Computed values

Task: estimate the r²SCAN result for La4Ti3O12 [R-3] (at 3 GPa).
Answer: calculated E_gap 3.41 eV
When La4Ti3O12 (R-3) at ambient pressure is measured, the band gap is 3.95 eV (powder, diffuse reflectance onset).

Q: What does rVV10 give for C4H20Cl6Ir2O6 [P-1, triclinic] (+1.6% biaxial strain in the (001) plane)?
A: The ΔE vs. the undeformed cell is 0.511 meV atom⁻¹ and the mean in-plane stress (negative in compression) is 0.423 GPa.

Task: estimate the PET-MAD-S 1.6 (machine-learned potential) result for MoNb2O8 [Cmm2, orthorhombic] (-2.4% uniaxial strain along [010]).
Answer: ΔE vs. the undeformed cell 6.463 meV atom⁻¹ and stress along the uniaxial loading direction (positive for tension) -6.116 GPa

Q: What does r²SCAN give for CoMnZn4 [Immm, orthorhombic] (on the lattice of MnRuZn4)?
A: The average nearest-neighbor distance is 2.512 Å and the avg. NN distance at the Co site (14 neighbors) is 2.760 Å.

Q: What does SevenNet-0 (machine-learned potential) give for CsOsF6 [R-3m]?
A: The frequency of the lowest Γ-point optical mode (negative values denote imaginary frequencies) is -41.85 cm^-1.

Task: estimate the r²SCAN result for Pd6Si [P4/mmm, tetragonal] (at 4 GPa).
Answer: density of electronic states g(E) within roughly 0.2 eV on either side of the Fermi level 0.478 states/eV per atom

Q: What does evGW0@r²SCAN give for Al2LaO6Y [P-3m1, trigonal]?
A: The calculated E_gap is 5.45 eV.

Q: What does HSE12 give for Ni2MnFe [Pmmm]?
A: The calculated E_gap is 0.00 eV.

Q: What does N12 give for Hg4SSe2Te [R3m, rhombohedral] (+1.5% biaxial strain in the (10-10) plane)?
A: The V/N is 30.4 A^3/atom.

Q: What does r²SCAN+D3(BJ) give for C6H14N4O4S2 [P-1, triclinic]?
A: The V/N is 10.0 A^3/atom.
Experimentally, it has a volume of 10.85 Å³/atom (300 K, diffraction).

Task: estimate the r²SCAN result for Ba2BrClCuO2 [I4mm, tetragonal] (on the lattice of Sr2CuO2ClBr).
Answer: average nearest-neighbor distance 2.507 Å and avg. NN distance at the Ba site (4 neighbors) 2.693 Å

Task: estimate the PBEsol result for BrCl3GaLi [P1, triclinic].
Answer: low-frequency dielectric constant 4.3

Task: estimate the MACE-MPA-0 (machine-learned potential) result for Mn4SiV3 [Pmmm, orthorhombic].
Answer: compression modulus 228 GPa

Q: What does HSE06 give for Hf2CN4 [P-3m1] (+1% biaxial strain in the (0001) plane)?
A: The average electron effective mass is 0.89 m₀.

Task: estimate the r²SCAN result for AgAu2In2Pt [R3m, rhombohedral].
Answer: E_form -0.14 eV per atom

Q: What does LAK give for chalcopyrite As2CdSi (at 2 GPa)?
A: The calculated E_gap is 1.63 eV.
Experiment gives As2CdSi (chalcopyrite, I-42d) at ambient pressure a band gap of 1.6 eV (298 K).